compound, space group, system, expt., method, remark, result
YAuO2, P63/mmc, -, -, GW (G0W0 from PBE), -, calculated band gap 3.83 eV
MgMnSe2, P-4m2, -, -, r²SCAN, -, maximum site-projected spin moment 4.277 Bohr magnetons
gallium sesquioxide (Ga2O3), R3m, -, "Ga2O3 (C2/m): volume 10.44 Å³/atom (273 K, diffraction)", PBEsol, -, volume 10.3 A^3/atom
platinum(IV) selenide (PtSe2), -, sheet, -, PBE, without LO-TO splitting, highest optical phonon frequency at Γ 223 1/cm
Zn3HgS3Te, Cm, -, -, MACE-MPA-0 (machine-learned potential), -, compression modulus 49 GPa
Sn2Ge2SeTe3, Cm, under uniaxial strain of +0.8% in the [001] direction, -, PET-OMat-S (machine-learned potential), -, volume 29.8 A^3/atom
ZrMoO5, Pm, +1% biaxial strain in the (010) plane, -, PBE0@PBE, -, calculated lowest direct bandgap 3.628 eV
NiPd, R-3m, -, -, PBE, -, D_calc 10.24 g/cc; average distance from each atom to its closest neighbor 2.630 angstrom; cell parameter a 2.701 angstrom; c-axis lattice parameter 12.71 angstrom; shortest distance between palladium and a neighbouring atom 2.630 angstrom